{"compound": "InNa3Se2", "space_group": "Pmmm, No. 47", "method": "r²SCAN", "atomic volume [Å3/atom]": 31.5}
{"compound": "HfSnSe4", "space_group": "P4/mmm, No. 123", "method": "PBE+rVV10L", "atomic volume [Å3/atom]": 24.8}
{"compound": "NaCl-type stannous sulfide", "method": "PBE", "atomic volume [Å3/atom]": 25.0, "observed": "volume 24.39 Å³/atom (diffraction)"}
{"compound": "CsCl-type ruthenium monosilicide", "method": "LAK", "atomic volume [Å3/atom]": 12.6}
{"compound": "SnGe3S4", "space_group": "Cmmm, No. 65", "method": "PBE", "atomic volume [Å3/atom]": 21.2}
{"compound": "WMoS4", "space_group": "P-6m2, No. 187", "system": "+1.5% biaxial strain in the (0001) plane", "method": "optB88-vdW", "atomic volume [Å3/atom]": 18.9}
{"compound": "Li4Cl3Br", "space_group": "C2/m, No. 12", "system": "-1.5% biaxial strain in the (001) plane", "method": "PBEsol", "atomic volume [Å3/atom]": 16.8}
{"compound": "Mg2Cd4Se3Te3", "space_group": "P3m1, No. 156", "system": "at 6 GPa", "method": "PBEsol", "atomic volume [Å3/atom]": 27.6}
{"compound": "Ir3NiGeSi3", "space_group": "Pm", "method": "PBEsol", "atomic volume [Å3/atom]": 14.0}
{"compound": "CaCu5-type SrCu5", "space_group": "P6/mmm", "method": "PET-OMat-S (machine-learned potential)", "atomic volume [Å3/atom]": 16.1, "observed": "volume 16.21 Å³/atom (diffraction)"}
{"compound": "Pb4TeSe3", "space_group": "Pm-3m, No. 221", "system": "-3.6% uniaxial strain along [111]", "method": "optB86b-vdW", "atomic volume [Å3/atom]": 30.2}
{"compound": "lead zirconate titanate 50/50", "space_group": "Pmm2, No. 25", "system": "-0.75% biaxial strain in the (100) plane", "method": "PBE", "atomic volume [Å3/atom]": 13.8}
{"compound": "Re2Cr", "space_group": "P-3m1, No. 164", "method": "PET-MAD-S 1.6 (machine-learned potential)", "atomic volume [Å3/atom]": 13.9}
{"compound": "VTa2MoSi8", "space_group": "P4/mmm, No. 123", "method": "LDA", "atomic volume [Å3/atom]": 13.5}
{"compound": "rock-salt strontium monoselenide", "system": "+1% biaxial strain in the (001) plane", "method": "PET-MAD-S 1.6 (machine-learned potential)", "atomic volume [Å3/atom]": 31.3, "observed": "unstrained SrSe (Fm-3m): volume 30.23 Å³/atom (diffraction)"}
{"compound": "LiIn5Se8", "space_group": "F-43m, No. 216", "method": "r²SCAN", "atomic volume [Å3/atom]": 26.1}
{"compound": "osbornite (titanium(III) nitride)", "method": "TPSS", "atomic volume [Å3/atom]": 9.6, "observed": "volume 9.51 Å³/atom (diffraction)"}
{"compound": "rhombohedral tetraaluminium tricarbide", "system": "+1.6% biaxial strain in the (0001) plane", "method": "PET-OMat-S (machine-learned potential)", "atomic volume [Å3/atom]": 12.0, "observed": "unstrained Al4C3 (R-3m): volume 11.42 Å³/atom (diffraction)"}
{"compound": "nickel", "space_group": "Fm-3m, No. 225", "method": "PBEsol", "atomic volume [Å3/atom]": 10.4, "observed": "volume 10.94 Å³/atom (293 K, diffraction)"}
{"compound": "Fe4Co", "space_group": "Fmmm, No. 69", "system": "+1% biaxial strain in the (001) plane", "method": "SevenNet-0 (machine-learned potential)", "remark": "doubtful: it relaxed to a cell whose proportions differ from the given one's by over 8%", "atomic volume [Å3/atom]": 10.9}
{"compound": "B2 RhIn", "method": "WC", "atomic volume [Å3/atom]": 16.3, "observed": "volume 16.32 Å³/atom (diffraction)"}
{"compound": "Sn3S4Se2", "space_group": "P-3m1, No. 164", "system": "-1.5% biaxial strain in the (0001) plane", "method": "PBE+D3(BJ)", "atomic volume [Å3/atom]": 23.0}
{"compound": "BiPb2TaO6", "space_group": "C2/m, No. 12", "method": "PBEsol", "atomic volume [Å3/atom]": 14.9}
{"compound": "CuAsSe2", "space_group": "R3m, No. 160", "method": "SevenNet-0 (machine-learned potential)", "remark": "doubtful: it relaxed to a cell whose proportions differ from the given one's by over 8%", "atomic volume [Å3/atom]": 24.8}